| formula | space group | case | theory | remark | mean atomic volume [Å3/atom] | lab value |
|---|---|---|---|---|---|---|
| tetragonal GePtTa | P4/nmm, no. 129 | - | r²SCAN+rVV10 | - | 17 | - |
| monoclinic CrCuO2 | C2/m, no. 12 | +0.8% uniaxial deformation along [001] | PET-OMat-S (machine-learned potential) | - | 11 | unstrained CrCuO2 (R-3m): volume 10.91 Å³/atom (diffraction) |
| orthorhombic N2OSi2 | Cmc21, no. 36 | +1% uniaxial deformation along [100] | PBE | - | 12 | unstrained N2OSi2 (Cmc21): volume 11.81 Å³/atom (diffraction) |
| tetragonal N2NbTi | P4/mmm, no. 123 | - | PBE | - | 10 | - |
| rhombohedral FPSbTl | R3m, no. 160 | +1.5% uniaxial deformation along [1-100] | rev-vdW-DF2 | - | 24 | - |
| orthorhombic Bi2Eu2Pb | Ibam, no. 72 | - | PBE+U | - | 40 | - |
| trigonal Al3As2P | P3m1, no. 156 | +0.5% isotropic strain within the (0001) plane | SevenNet-l3i5 (machine-learned potential) | - | 23 | - |
| orthorhombic ordered In0.5Ga0.5Se0.25Te0.75 | Pmm2, no. 25 | under 4.5 GPa pressure | PBEsol | - | 24 | - |
| orthorhombic Cu2GeSe3 | Imm2 | - | SevenNet-l3i5 (machine-learned potential) | - | 22 | Cu2GeSe3 (Cc): volume 21.48 Å³/atom (293 K, diffraction) |
| hexagonal GdPbZn | P63/mmc, no. 194 | - | PBE | - | 25 | - |
| B2NP | P-6m2 | - | LDA | - | 12 | - |
| rhombohedral AuPd | R-3m, no. 166 | +1.2% uniaxial deformation along [1-100] | PBEsol | - | 16 | - |
| tetragonal BaO4RuSr | I4mm, no. 107 | - | PBE | - | 15 | - |
| Sr2Ca2Mn2O7 | P21/c | - | PBE+U | - | 14 | - |
| orthorhombic F3Li2Na | Immm, no. 71 | under 3 GPa pressure | PBE | - | 10 | - |
| RbLaS2 | R-3m | +1.2% biaxial strain in the (10-10) plane | r2SCAN | - | 31 | unstrained RbLaS2 (R-3m): volume 30.54 Å³/atom (293 K, diffraction) |
| monoclinic O2Si | Cc, no. 9 | -2.4% uniaxial deformation along [010] | PET-OMat-S (machine-learned potential) | - | 15 | unstrained O2Si (Cc): volume 14.74 Å³/atom (diffraction) |
| rock-salt LaS | Fm-3m | at 2 GPa | PET-MAD-S 1.6 (machine-learned potential) | - | 25 | LaS (Fm-3m) at ambient pressure: volume 25.08 Å³/atom (diffraction) |
| rhombohedral CdPbSe2 | R-3m, no. 166 | - | PBEsol | - | 25 | - |
| tetragonal AgCl8CuSc2 | P-4, no. 81 | - | PBE | - | 31 | - |
| rhombohedral Al5As5Ga2Sb2 | R3m, no. 160 | - | GFN1-xTB (tight binding) | - | 24 | - |
| rhombohedral Cs2O | R-3m, no. 166 | -2% isotropic strain within the (0001) plane | PET-OMat-S (machine-learned potential) | - | 38 | unstrained Cs2O (R-3m): volume 33.10 Å³/atom (diffraction) |
| tetragonal Bi2SnSr | I4/mmm, no. 139 | -1.6% uniaxial deformation along [110] | BLYP | doubtful: it relaxed to a cell whose proportions differ from the given one's by over 8% | 38 | - |
| monoclinic MgO4SnZn2 | Cm, no. 8 | - | PBEsol | - | 13 | - |